DFT results

crystal	symmetry	functional	average volume per atom [A^3/atom]	experimental value
Pd₈GaTe₂	Immm, orthorhombic	r²SCAN	16.8	-
CdThV₂O₈	I4̄m2, tetragonal	r²SCAN	14.0	-
CaMnNiGe₂	I4̄m2, tetragonal	r²SCAN	17.3	-
Cs₂YP₂S₇	C2, monoclinic	r2SCAN+rVV10	26.8	-
Sc₃RuZn₈	R3m, rhombohedral	r²SCAN	15.5	-
Na₂Ca₃HfO₆	C2/m, monoclinic	r²SCAN	12.9	-
NaCuNi₂F₈	Cmmm, orthorhombic	r2SCAN+U	11.4	-
TlAgTiF₆	P3, trigonal	r²SCAN	16.2	-
NaSeBr₄	P1̄, triclinic	r2SCAN+rVV10	29.9	-
MgIr₅Ga₄	P4/mmm, tetragonal	r²SCAN	14.0	-
SrFe2In9	P6/mmm	r²SCAN	24.0	-
Cs₂PuCl₅	Pnma, orthorhombic	r2SCAN+U	35.8	-
Mn₂Pd₂Au₃	C2/m, monoclinic	r²SCAN	16.0	-
Sr₂HTeF	I4̄m2, tetragonal	r²SCAN	22.7	-
Sr₃TeSe₂	Immm, orthorhombic	r2SCAN+rVV10	32.6	-
CrCo₆Ga₅	Cmmm, orthorhombic	r²SCAN	11.7	-
Y₃NiCu₃	C2/m, monoclinic	r²SCAN	19.8	-
Ba₆Sb₂NSe	P2₁/c, monoclinic	r2SCAN+rVV10	37.8	-
CaIr₄B₄	P4₂/nmc, tetragonal	r²SCAN	11.9	-
ordered K₀.₅Na₁.₅AuP	Pm, monoclinic	r²SCAN	23.2	-
NaBa3NbS6	R-3c	r2SCAN+rVV10	26.1	-
Cs₂Be₂S₃	C2/c, monoclinic	r2SCAN+rVV10	28.6	-
Sr₃Cu₄As₄	P3̄m1, trigonal	r²SCAN	21.6	-
TlPu₂Cl₆	P3̄1m, trigonal	r2SCAN+rVV10	32.9	-
Tl₃YAs₂O₆	P3̄m1, trigonal	r²SCAN	18.4	-
Na3ScSb2Se6	C2/m	r2SCAN+rVV10	24.5	-
GeCl₃F	Cmc2₁, orthorhombic	r2SCAN+rVV10	26.6	-
C₁₁H₄O₃S₂	P2₁, monoclinic	r2SCAN+rVV10	11.6	volume = 12.20 Å³/atom (173 K, diffraction)
Zr₃Pt₂AuZn₃	P6̄2m, hexagonal	r²SCAN	17.6	-
Mg₂Pt₄B	Cmmm, orthorhombic	r²SCAN	14.9	-
MgAgAs	Pnma, orthorhombic	r²SCAN	19.0	MgAgAs (F-43m): volume = 20.25 Å³/atom (diffraction)
IrGa	P2₁3, cubic	r²SCAN	14.3	IrGa (Pm-3m): volume = 13.55 Å³/atom (diffraction)